Calculated properties

## tetragonal ZrTiGe₂Se₂ in P4mm, No. 99
PBEsol+SOC results
remark: doubtful: it includes the strain energy of another functional's geometry
formation energy per atom: -0.99 eV atom⁻¹

## tetragonal Ti₂SiSbTe₂ in P4̄m2, No. 115
PET-OMat-S (machine-learned potential) results
remark: doubtful: it includes the strain energy of another functional's geometry
formation energy per atom: -0.45 eV atom⁻¹

## ZnNi5 in P-62m
MS-B86bl results
remark: doubtful: it includes the strain energy of another functional's geometry
formation energy per atom: -0.03 eV atom⁻¹

## rhombohedral Pb₃Hg₂SSe₄ in R3m, No. 160
PET-OMat-S (machine-learned potential) results
formation energy per atom: -0.33 eV atom⁻¹

## tetragonal NbAg intermetallic in P4/nmm, No. 129
LDA results
remark: doubtful: it includes the strain energy of another functional's geometry
formation energy per atom: 0.25 eV atom⁻¹

## trigonal Sr₃Au₂Zn₂As₄ (strontium gold zinc arsenide) in P3̄m1, No. 164
HSE06 results
remark: doubtful: it includes the strain energy of another functional's geometry
formation energy per atom: -0.90 eV atom⁻¹

## trigonal LaScAg₂Cd₂Sb₄ in P3m1, No. 156
vdW-DF-C09 results
remark: doubtful: it includes the strain energy of another functional's geometry
formation energy per atom: -0.34 eV atom⁻¹

## rhombohedral FePt intermetallic in R3̄m, No. 166
LDA results
formation energy per atom: -0.04 eV atom⁻¹
observed: FePt (P4/mmm): formation enthalpy -46 kJ/mol (high-temperature direct synthesis calorimetry)

## tetragonal Hf₉Co₁₁ intermetallic in I4/m, No. 87
r2SCAN results
formation energy per atom: -0.22 eV atom⁻¹

## MnFe4Al3 in P4/mmm
r2SCAN results
remark: doubtful: it relaxed to a cell whose proportions differ from the given one's by over 8%
formation energy per atom: -0.09 eV atom⁻¹

## orthorhombic Zr₂MnNi₂ intermetallic in Immm, No. 71
r2SCAN results
formation energy per atom: -0.34 eV atom⁻¹

## trigonal NaCu₂LaAs₂ (sodium copper lanthanum arsenide) in P3̄m1, No. 164
PBEsol results
formation energy per atom: -0.67 eV atom⁻¹

## monoclinic PdAuAg₂Sn₆ intermetallic in P2, No. 3
HSE06 results
remark: doubtful: it includes the strain energy of another functional's geometry
formation energy per atom: -0.06 eV atom⁻¹

## rhombohedral PdAu intermetallic in R3̄m, No. 166
LDA results
formation energy per atom: -0.03 eV atom⁻¹

## trigonal TiP₂O₆F₂ in P3̄m1, No. 164
SevenNet-0+D3(BJ) (machine-learned potential) results
formation energy per atom: -2.61 eV atom⁻¹

## RbHg2GaTe4 in I222
r2SCAN results
formation energy per atom: -0.52 eV atom⁻¹

## monoclinic SnHg₂Mg₃Se₆ (tin mercury magnesium selenide) in C2, No. 5
r2SCAN results
formation energy per atom: -0.80 eV atom⁻¹

## BaPbCl in R-3m
HSE06+D3(BJ) results
formation energy per atom: -1.70 eV atom⁻¹

## hexagonal Ti₄PbC₃ (titanium lead carbide) in P6₃/mmc, No. 194
PBEsol results
formation energy per atom: -0.81 eV atom⁻¹

## cubic Ag₇Al intermetallic in Fm3̄m, No. 225
PBEsol results
formation energy per atom: -0.05 eV atom⁻¹

## orthorhombic MgHg₂Be₂Te₅ (magnesium mercury beryllium telluride) in Imm2, No. 44
SevenNet-0+D3(BJ) (machine-learned potential) results
formation energy per atom: -0.29 eV atom⁻¹

## rhombohedral Ba₂PtNi₃ intermetallic in R3̄m, No. 166
PBEsol results
formation energy per atom: -0.17 eV atom⁻¹

## BaPb2 in P6/mmm
OFR2 results
formation energy per atom: -0.49 eV atom⁻¹

## Cs4TlBi3 in Pmm2
PBEsol results
formation energy per atom: -0.34 eV atom⁻¹